Calculated properties

| Compound | Symmetry | System | Method | Remark | Result | measured |
|---|---|---|---|---|---|---|
| (100) monoclinic Zn₂Sn₂As₃N surface | C2 | - | r²SCAN | - | surface energy σ 0.7 J/m² | - |
| monoclinic SrGa₂As₂ | P2/m | - | r2SCAN+rVV10 | - | atomic volume 24 Å³/atom | - |
| monoclinic Ca₄AuZr₃V₈O₃₂ | Cm | - | r²SCAN | - | calculated density 4.19 g cm⁻³; formation energy with respect to competing phases 66 meV per atom; cohesive energy (E_coh) 6.04 eV atom⁻¹ | - |
| (010) triclinic Ag₂Mo₂O₇ surface | - | - | r²SCAN | - | ionization potential (IP) 7.4 eV | - |
| (001) tetragonal HfTiCu surface | P4/nmm | - | r²SCAN | - | surface energy σ 1.9 J/m² | - |
| (101̄1) rhombohedral LaLuO₂ surface | R3̄m | - | r²SCAN | - | WF 2.8 eV | - |
| rhombohedral Lu₆WO₁₂ | R3̄ | - | DD-r2SCANH with spin-orbit coupling | - | theoretical bandgap 5.0 eV | - |
| La3AlO6 | Cmc21 | - | r²SCAN | - | atomic volume 16 Å³/atom | - |
| hexagonal ZrBeB | P6₃/mmc | - | r²SCAN | - | calculated density 5.24 g cm⁻³; formation energy with respect to competing phases 20 meV per atom; cohesive energy (E_coh) 5.86 eV atom⁻¹; total DOS at the Fermi energy 0.36 per eV per atom | - |
| LaIn3I6 | P21/c | (100) surface | r2SCAN+rVV10 | perhaps lowered by a distortion | surface energy σ 0.2 J/m² | - |
| monoclinic Ru₅Rh | Cm | dilute-limit Sr incorporation | r²SCAN | - | enthalpy of dissolution per Sr atom 3.99 eV; E_sol(Sr) at the solubility limit 4.77 eV; V(cell with one Sr solute) − V(pristine cell) 11.9 Å^3 | - |
| (1110) tetragonal CdZn₄Se₅ surface | I4̄m2 | - | r2SCAN+rVV10 | - | electron affinity at the semilocal level 4.25 eV; ionization potential (semilocal DFT) 5.90 eV | - |
| tetragonal CuMn₃₁N₃₂ | I4/mmm | - | r²SCAN | - | atomic volume 9 Å³/atom | - |
| SrCaO2 | R-3m | - | r²SCAN | - | calculated density 4.30 g cm⁻³; formation energy with respect to competing phases 28 meV per atom; cohesive energy (E_coh) 5.46 eV atom⁻¹ | - |
| rhombohedral Ho₆WO₁₂ | R3̄ | - | r²SCAN | - | atomic volume 13 Å³/atom | volume = 13.48 Å³/atom (diffraction) |
| monoclinic Ca₇MgNb₁₆O₃₂ | Cm | - | r2SCANh | - | bandgap calculated with spin–orbit coupling (SOC) 2.03 eV; calculated density 5.53 g cm⁻³; formation energy with respect to competing phases 11 meV per atom | - |